Computed values

Calculations on GdAuTi2O6 [No. 26] with HSE06 yield a calculated direct band gap of 3.10 eV and a calculated E_g (with SOC) of 2.80 eV.
With SCAN, we obtain for CuGe3Si [No. 164] a heat of formation of 0.03 eV atom⁻¹.
Calculations on Hg3V2O6 (10-4) [No. 14] with r2SCAN yield a specific surface energy of 0.24 J m⁻².
Calculations on Zn2BeTe3 [No. 36] with Meep, on r2SCAN with the gap of HSE06 yield a zone efficiency of a planar lens at 633 nm of 79 %.
Calculations on CaNiCuP2 [No. 129] with r2SCAN yield a mean atomic volume of 14.7 Å^3/atom.
Calculations on monoclinic tantalum(IV) telluride (20-1) [No. 12] with r2SCAN+rVV10 yield an E_vac − E_F of 4.93 eV.
Calculations on scandium(III) oxide (100) [No. 38] with r2SCAN yield an ionization potential (IP) of 4.98 eV.
With r2SCAN, we obtain for Dy3Er3Pb2B2 (11-20) [No. 166] a specific surface energy of 1.33 J m⁻².
With r2SCAN, we obtain for A15 Nb3Sb a mean atomic volume of 18.4 Å^3/atom. Experimentally, it has a volume of 18.19 Å³/atom (diffraction).
With HSE06, we obtain for CdZnSe2 [No. 122] a calculated bandgap energy of 1.83 eV. When CdZnSe2 (alloy, F-43m) is measured, the band gap is 2.1 eV (experimental value quoted from Adachi's 2009 compilation).
Calculations on Sr3La2Bi2Sc2O7 [No. 139] with r2SCAN, for the best-conducting or the mean polarisation yield a first plasmon energy E_p (best-conducting or mean polarisation) of 1.96 eV.
With HSE06, we obtain for InAlTe2 [No. 122] a calculated bandgap energy of 1.64 eV.
Calculations on D03 TaW3 with G0W0@r2SCAN yield a τ_e at 2 eV (G₀W₀) of 21.0 fs, a G0W0 electron inelastic mean free path at 2 eV of 16.9 nm, a G0W0 electron inelastic mean free path at 5 eV of 1.3 nm, an inelastic lifetime τ of 2 eV holes in the G0W0 approximation of 10.2 fs and a hole IMFP at 2 eV (G0W0) of 4.5 nm.
Calculations on MgSc5O8 [No. 166] with r2SCAN yield a B_0 of 167 GPa.
With r2SCAN, we obtain for YSiS [No. 156] a magnetization M of 0.00 μB per atom.
With Meep, on r2SCAN+U with the gap of HSE06, we obtain for Ca2VO3 [P-3m1] a wire-grid polarisation extinction ratio for 193 nm light of 10.3 dB and a wire-grid polarizer transmittance at 193 nm of 52 %.